We ran DFT (PBEsol) on monoclinic Cu4ZnAl (#12) and found that its elastic Debye temperature is 342.6 K.
When orthorhombic OsIn2 (#70) is calculated with r2SCAN meta-GGA, the elastic Debye temperature is 268.0 K.
When trigonal InTe2 (#164) is calculated with HSE06 hybrid DFT, the elastic Debye temperature is 149.9 K.
When rhombohedral Ba2AuN (#160) is calculated with MACE-MPA-0 (machine-learned potential), the elastic Debye temperature is 155.5 K.
We ran MACE-MPA-0 (machine-learned potential) on Fe3Ni (P4/mmm) and found that its elastic Debye temperature is 430.9 K.
When HfPd2In (Heusler, Fm-3m) is measured, the Debye temperature is 243 K (ceramic, calorimetric, specific heat). We ran HSE06 hybrid DFT on HfPd2In (P4/mmm) and found that its elastic Debye temperature is 238.4 K.
When cubic NiAl2 (#225) (using the PdAl2 cell parameters) is calculated with DFT-LDA, the elastic Debye temperature is 440.9 K.
We ran r2SCAN meta-GGA on monoclinic Cu2Ga2S3Te (#5) and found that its elastic Debye temperature is 324.5 K.